PET-OMAD-S (machine-learned potential) gives In₃B₃P₅As (P3m1) a volume of 18.1 Å³/atom. DFT (PBE) gives CsCl-type cesium auride a volume of 41.7 Å³/atom. In experiments on CsAu (Pm-3m), the volume is 38.71 Å³/atom (diffraction). PET-OMAD-S (machine-learned potential) predicts that TaW4GeSi9 (I4mm) (+0.5% biaxial strain in the (001) plane) has a volume of 13.8 Å³/atom. PET-OMAD-S (machine-learned potential) gives W₂MoO₉ (Cmmm) (P = 7.5 GPa) a volume of 14.4 Å³/atom. PET-OMat-S (machine-learned potential) gives Fe₃Pt₃PdNi₅ (Pm) (+1% [100] uniaxial strain) a volume of 12.9 Å³/atom. DFT (PBE) predicts that indium (Fm3̄m) has a volume of 27.8 Å³/atom. As measured, In (I4/mmm) has a volume of 26.14 Å³/atom (diffraction). EAM (force field) gives hcp Au (P63/mmc) (+0.8% biaxial strain in the (11-20) plane) a volume of 16.9 Å³/atom. When unstrained Au (P63/mmc) is measured, the volume is 17.77 Å³/atom (diffraction). DFT (PBE) predicts that Fe₃RhCo₂ (Pmma) has a volume of 12.2 Å³/atom. SevenNet-l3i5 (machine-learned potential) predicts that KMnS2 (C2/c) (+0.8% uniaxial strain along [100]) has a volume of 24.0 Å³/atom. Stillinger-Weber (force field) predicts that Zn₃S₂Te (P3m1) (+2% (0001) biaxial strain) has a volume of 23.3 Å³/atom. MACE-MPA-0 (machine-learned potential) predicts that ordered Ta₀.₅Nb₀.₅As₀.₅P₀.₅ (Imm2) (+1.5% (001) biaxial strain) has a volume of 16.8 Å³/atom. DFT (PBE) predicts that Tm₆Hf₃V₄Pt (P6₃/mmc) has a volume of 22.6 Å³/atom. DFT (PBEsol) predicts that Rb₂PbCdCl₆ (P4/mmm) (P = 4.5 GPa) has a volume of 28.1 Å³/atom. PBE+D3(BJ) predicts that ordered W₀.₅Mo₀.₅S₂ (R3m) has a volume of 17.3 Å³/atom. GFN1-xTB (tight binding) predicts that WSSe (P6̄m2) (P = 1.5 GPa) has a volume of 17.5 Å³/atom. MACE-MPA-0 (machine-learned potential) gives Te (C2/m) (remark: doubtful) a volume of 32.6 Å³/atom. Experimentally, Te (P3121) has a volume of 33.99 Å³/atom (diffraction). DFT (PBEsol) gives Os₆Al₂C (P4/mmm) a volume of 13.4 Å³/atom. PET-MAD-S 1.6 (machine-learned potential) gives GeSi2O6 (C2) (-2% biaxial strain in the (001) plane) a volume of 12.6 Å³/atom. MACE-MPA-0 (machine-learned potential) predicts that RuNi (P3̄m1) has a volume of 12.6 Å³/atom. DFT (PBEsol) predicts that AuInS₂ (P3m1) has a volume of 24.3 Å³/atom. PET-MAD-S 1.6 (machine-learned potential) gives ordered In₀.₄Ga₀.₄Al₀.₂As (R3m) (+2% [11̄00] uniaxial strain) a volume of 25.3 Å³/atom. Tersoff (force field) predicts that high quartz (silica) (+0.5% (0001) biaxial strain) has a volume of 14.3 Å³/atom. In the lab, unstrained SiO2 (P6222) shows a volume of 13.23 Å³/atom (diffraction). DFT (PBE) gives SnCO₄ (C2) a volume of 17.5 Å³/atom. DFT (PBEsol) gives aluminum tantalate (P4̄m2) a volume of 9.8 Å³/atom. As measured, AlTaO4 (C2/m) has a volume of 11.73 Å³/atom (diffraction). PET-OMAD-S (machine-learned potential) gives In2AlPSb2 (I-4m2) a volume of 29.5 Å³/atom. DFT (PBE) gives MgSb2O6 (P42/mnm) a volume of 12.2 Å³/atom. Experiment gives it a volume of 10.97 Å³/atom (diffraction). PBE+U predicts that KMnB₃O₆ (P1̄) has a volume of 13.7 Å³/atom. EAM (force field) predicts that Co₅PdNi (Cm) has a volume of 11.8 Å³/atom. MACE-MPA-0 (machine-learned potential) predicts that PdNiIn₃ (P3m1) (-0.75% [112̄0] uniaxial strain) has a volume of 19.4 Å³/atom. PW91 predicts that La₂ScAlO₆ (P4/mmm) has a volume of 12.2 Å³/atom. DFT (r2SCAN) gives LuTe₂ (P4/nmm) a volume of 28.2 Å³/atom. SevenNet-l3i5 (machine-learned potential) predicts that Ag₇MnAs₄ (P4̄2m) (P = 1 GPa) has a volume of 20.8 Å³/atom.